Calculated properties

formula  symmetry  system  functional  remark  result  experiment
Co3N  P6322  +1.5% uniaxial strain along [0001], other dimensions held  MACE-MPA-0 (machine-learned potential)  without LO-TO splitting  highest Γ-point phonon frequency 423 cm⁻¹  -
Sc6WO12  R-3  +5.4% shear strain between [1-100] and [0001]  DFT-PBEsol  -  lowest optical phonon frequency at Γ (imaginary shown as negative) 123.7 cm⁻¹  -
MgMnNi4Au2N2  I4/mmm  -  HSE12s  not the ground state; doubtful  Hill shear modulus 61.78 GPa; E_Hill 160.6 GPa; ω_max(Γ) of the simulation cell 665.3 cm⁻¹; ν (Hill average) 0.299; speed of sound (longitudinal, polycrystalline) 4.670 km s⁻¹; polycrystalline shear wave velocity 2.499 km s⁻¹  -
Zn4SSe2Te  R3m  -  PET-OMAD-S (machine-learned potential)  -  average volume per atom 18.7 Å3/atom  -
Zn5SeTe4  R-3m  -  DFT-r2SCAN  -  density 6.755 g/cm^3; mean nearest-neighbour distance 2.800 Å; a-axis length 3.971 Å; lattice parameter c 49.49 Å; Zn-site bond length averaged over the 6 nearest neighbours 2.825 Å  -
1T-HfSe2  -  uniaxially strained by +2% along [0001], zero transverse strain  M11-L  -  calculated minimum direct band gap 1.803 eV  unstrained HfSe2 (1T, P-3m1): smallest direct gap 2.02 eV (reflectivity)
Hg2Zn2Se3Te  Cm  -  DFT-HSE06  -  calculated minimum direct band gap 0.731 eV  -
LiCu2VSe3S  Cm  -  HLE16  doubtful  hole eff. mass (directional harmonic avg.) 1.015 m₀  -
intermetallic BaPd3Au2  P6/mmm  -  DFT-PBEsol  doubtful  ρ(300 K) 20.3 μΩ-cm  -
tantalum nitride TaN  Pm-3m  -  DFT-r2SCAN  -  density 12.79 g/cm^3; mean nearest-neighbour distance 2.117 Å; a-axis length 4.235 Å; Ta-site bond length averaged over the 4 nearest neighbours 2.117 Å  TaN (hexagonal, P-62m): density 14.36 g/cm³ (theoretical (X-ray) density)
RbKNaSb  P63mc  -  DFT-PBEsol  without LO-TO splitting  highest Γ-point phonon frequency 149 cm⁻¹  -
intermetallic Y2ZrAl6  P6/mmm  with the lattice vectors of Sc2ZrAl6  DFT (LDA)  -  calculated band gap 0.00 eV  -